First-principles data

crystal	symmetry	case	theory	remark	cell volume per atom [Å³ per atom]	observed
monoclinic SnSi2Ge	Cm, no. 8	-	r2SCAN meta-GGA	-	24.1	-
monoclinic BaSrMo2O8	Pm, no. 6	-	HSE06 hybrid DFT	-	16.8	-
rhombohedral BaSr2Ga4O9	R32, no. 155	-	GGA-PBEsol	-	12.2	-
CsCaP	P4/nmm	at 2 GPa	GGA-PBEsol	-	31.1	-
As3PSe6	Pm	-	HSE06+D3(BJ)	-	21.8	-
Pt2S3Te	P3m1	+3% biaxial strain in the (0001) plane	BEEF-vdW	doubtful: it relaxed to a cell whose proportions differ from the given one's by over 8%	21.9	-
tetragonal YAlV2O8	I-4, no. 82	-	GGA-PBEsol	-	10.4	-
monoclinic Sn2Bi2Te5	Cm, no. 8	-	HISS	-	35.2	-
cubic Ba2AuP	Fm-3m, no. 225	-	PET-OMAD-S (machine-learned potential)	-	29.2	-
HfTi2Zn	P4/mmm	-	rev-vdW-DF2	-	17.6	-
Ba6Sr2MgCa3	Imm2	-0.75% uniaxial strain along [100]	HSE06 hybrid DFT	-	54.6	-
tetragonal TaFePtPd	I-4m2, no. 119	-	GGA-PBEsol	-	14.3	-
trigonal MgZn5Se6	P3m1, no. 156	-	DFT-LDA	-	22.5	-
orthorhombic SnSiGe2	Fmm2, no. 42	+4.5% (010) biaxial strain	PET-OMat-S (machine-learned potential)	-	28.9	-
Fe9Ge	C2/m	at 10 GPa	r2SCAN meta-GGA	-	11.2	-
trigonal Hf3V2CN4	P3m1, no. 156	-	PET-OMat-S (machine-learned potential)	-	10.8	-
tetragonal Lu2RhNi	P4/mmm, no. 123	-	PET-OMat-S (machine-learned potential)	-	18.4	-
orthorhombic Zr2Ti3VO2	Imm2, no. 44	-	GGA-PBEsol	-	14.0	-
tetragonal KBaSF	P4/nmm, no. 129	-	DFT-LDA	-	23.6	-
tetragonal NaLiMgSe2	I-4m2, no. 119	-	r2SCAN meta-GGA	-	23.2	-
triclinic In2GaAsPSb	P1, no. 1	-	r2SCAN meta-GGA	-	27.5	-
triclinic NO2	P-1, no. 2	-	r2SCAN+D4	-	12.9	NO2 (P21/c): volume 13.54 Å³/atom (228 K, diffraction)
rhombohedral Sb2S2Se	R-3m, no. 166	-	DFT-LDA	doubtful: it relaxed to a cell whose proportions differ from the given one's by over 8%	23.9	-
KNa2Au3Sb2	R-3m	-	PBEsol+D3	-	24.8	-